Computed values

1. Ta₂RhAuCo₂Cd₂ [P4̄m2], biaxial ε∥ = +2%, (110) plane: GGA-PBEsol lattice parameter a 4.124 Å, c lattice constant 14.65 Å, crystallographic density Dx 13.40 g/cm3, mean nearest-neighbour distance 2.711 Å, min. Co–1NN distance 2.638 Å, maximum distance from Co to its first-shell neighbors 2.969 Å
2. C₄H₁₂Br₄CuN₂ [C2/c], 9 GPa: HSE06+D3 lattice parameter a 9.649 Å, lattice constant b 6.306 Å, c lattice constant 15.07 Å, crystallographic density Dx 3.668 g/cm3, mean nearest-neighbour distance 1.337 Å, min. N–1NN distance 1.029 Å
3. TaPt₂SSe₅ [P3m1]: rVV10 lattice parameter a 3.690 Å, c lattice constant 16.93 Å, crystallographic density Dx 8.299 g/cm3, mean nearest-neighbour distance 2.563 Å
4. C₄H₇BrINS₂ [Cc]: HSE lattice parameter a 16.78 Å, lattice constant b 6.017 Å, c lattice constant 13.36 Å, crystallographic density Dx 2.088 g/cm3, mean nearest-neighbour distance 1.392 Å, angle β between the conventional lattice vectors a and c 126.7 ° [measured: a = 15.687, b = 5.807, c = 12.675 Å (293 K, X-ray diffraction, on the paper's own axes)]
5. Al₃N₂As [I4̄m2], biaxial ε∥ = -1.5%, (001) plane: r²SCAN lattice parameter a 3.382 Å, c lattice constant 14.24 Å, crystallographic density Dx 3.751 g/cm3, mean nearest-neighbour distance 2.014 Å, min. As–1NN distance 2.334 Å, maximum distance from As to its first-shell neighbors 2.334 Å
6. VW₃Se₈ [Pmm2], biaxial ε∥ = -1%, (010) plane: r2SCAN+D3(BJ) lattice parameter a 3.270 Å, lattice constant b 12.95 Å, c lattice constant 5.673 Å, crystallographic density Dx 8.532 g/cm3, mean nearest-neighbour distance 2.503 Å, min. Se–1NN distance 2.465 Å
7. C13H6F4O4Te [P212121]: rVV10 (remark: doubtful) lattice parameter a 6.353 Å
8. BaIrPtO₆ [P312], biaxial ε∥ = +1%, (0001) plane: HSE lattice parameter a 5.312 Å, c lattice constant 5.670 Å, crystallographic density Dx 7.438 g/cm3, mean nearest-neighbour distance 2.031 Å, min. Pt–1NN distance 2.005 Å, maximum distance from Pt to its first-shell neighbors 2.005 Å
9. Hf2Zr3N4 [P-3m1], at 3 GPa: r²SCAN lattice parameter a 3.207 Å, c lattice constant 13.16 Å, crystallographic density Dx 9.732 g/cm3, mean nearest-neighbour distance 2.258 Å, min. Hf–1NN distance 2.221 Å, maximum distance from Hf to its first-shell neighbors 2.243 Å
10. Hf₂Zr₂NbS₁₀ [P3m1], biaxial ε∥ = -0.5%, (0001) plane: r2SCAN+D3(BJ) lattice parameter a 3.575 Å, c lattice constant 29.30 Å, crystallographic density Dx 4.881 g/cm3, mean nearest-neighbour distance 2.529 Å, min. Zr–1NN distance 2.542 Å, maximum distance from Zr to its first-shell neighbors 2.543 Å
11. Pb2SnZnTe4 [P4/mmm]: r²SCAN lattice parameter a 4.508 Å, c lattice constant 12.54 Å, crystallographic density Dx 7.228 g/cm3, mean nearest-neighbour distance 3.018 Å, min. Pb–1NN distance 3.052 Å, maximum distance from Pb to its first-shell neighbors 3.216 Å
12. Zr₃TaC₂N₂ [R3̄m], biaxial ε∥ = +2%, (0001) plane: r²SCAN lattice parameter a 3.307 Å, c lattice constant 31.36 Å, crystallographic density Dx 8.495 g/cm3, mean nearest-neighbour distance 2.297 Å, min. Zr–1NN distance 2.303 Å, maximum distance from Zr to its first-shell neighbors 2.361 Å
13. Sc₄Bi₃Se [Cmmm]: r²SCAN lattice parameter a 8.344 Å, lattice constant b 11.77 Å, c lattice constant 4.157 Å, crystallographic density Dx 7.204 g/cm3, mean nearest-neighbour distance 2.909 Å, min. Sc–1NN distance 2.870 Å
14. PtTa₂S₄Se₂ [C2/m], +1.2% strain applied along the [010] axis: r2SCAN+D3(BJ) lattice parameter a 12.17 Å, lattice constant b 3.346 Å, c lattice constant 9.946 Å, crystallographic density Dx 7.626 g/cm3, mean nearest-neighbour distance 2.425 Å, min. S–1NN distance 2.322 Å
15. CuSn2Sb3 [Cm], +1% biaxial strain in the (001) plane: r²SCAN lattice parameter a 7.813 Å, lattice constant b 13.55 Å, c lattice constant 7.713 Å, crystallographic density Dx 5.758 g/cm3, mean nearest-neighbour distance 2.681 Å, min. Cu–1NN distance 2.551 Å
16. Ti₃VC₂P₂ [P3̄m1], +2.4% strain applied along the [0001] axis: r²SCAN lattice parameter a 3.131 Å, c lattice constant 23.11 Å, crystallographic density Dx 4.748 g/cm3, mean nearest-neighbour distance 2.225 Å, min. V–1NN distance 2.113 Å, maximum distance from V to its first-shell neighbors 2.113 Å
17. S [P2₁/c], biaxial ε∥ = +1%, (010) plane: r2SCAN+D3(BJ) lattice parameter a 9.815 Å, lattice constant b 7.618 Å, c lattice constant 9.411 Å, crystallographic density Dx 2.169 g/cm3, mean nearest-neighbour distance 2.002 Å, min. S–1NN distance 1.973 Å [measured: S (P21/c): a = 9.68, b = 7.641, c = 9.409 Å (163 K, X-ray structure analysis, on the paper's own axes); unstrained S (monoclinic, P21/c): density = 2 g/cm³ (298 K)]
18. Ta3TiRh4Cu16 [P-43m], at 6 GPa: r²SCAN lattice parameter a 6.650 Å, crystallographic density Dx 11.40 g/cm3, mean nearest-neighbour distance 2.472 Å, min. Ta–1NN distance 2.757 Å, maximum distance from Ta to its first-shell neighbors 2.869 Å, volume strain εV -2.702 %
19. PbGe₃Te₄ [R3m]: HSE lattice parameter a 8.574 Å, c lattice constant 11.48 Å, crystallographic density Dx 6.378 g/cm3, mean nearest-neighbour distance 2.849 Å, min. Pb–1NN distance 3.053 Å, maximum distance from Pb to its first-shell neighbors 3.221 Å
20. VPd₆Au₂ [C2/m]: r²SCAN lattice parameter a 8.798 Å, lattice constant b 3.982 Å, c lattice constant 8.310 Å, crystallographic density Dx 13.01 g/cm3, mean nearest-neighbour distance 2.736 Å, angle β between the conventional lattice vectors a and c 108.2 °
21. CdSnZn₂O₄ [Pmm2]: r²SCAN lattice parameter a 5.598 Å, lattice constant b 5.671 Å, c lattice constant 4.114 Å, crystallographic density Dx 5.415 g/cm3, mean nearest-neighbour distance 2.047 Å
22. SrGaTaO₅ [C2/c], +1.5% strain applied along the [010] axis: HSE lattice parameter a 6.927 Å, lattice constant b 9.382 Å, c lattice constant 7.476 Å, crystallographic density Dx 6.282 g/cm3, mean nearest-neighbour distance 1.957 Å, min. Ga–1NN distance 1.846 Å
23. Ir₃Co₄Rh [P4mm], 1.5 GPa: r²SCAN lattice parameter a 2.707 Å, c lattice constant 13.73 Å, crystallographic density Dx 15.11 g/cm3, mean nearest-neighbour distance 2.534 Å, min. Ir–1NN distance 2.589 Å, maximum distance from Ir to its first-shell neighbors 2.707 Å
24. La₄PdO₇ [C2/m], -4.5% strain applied along the [100] axis: r²SCAN lattice parameter a 12.80 Å, lattice constant b 4.127 Å, c lattice constant 9.320 Å, crystallographic density Dx 6.983 g/cm3, mean nearest-neighbour distance 2.238 Å, min. O–1NN distance 2.003 Å [measured: La4PdO7 (C2/m): a = 13.469, b = 4.026, c = 9.448 Å (diffraction, on the paper's own axes)]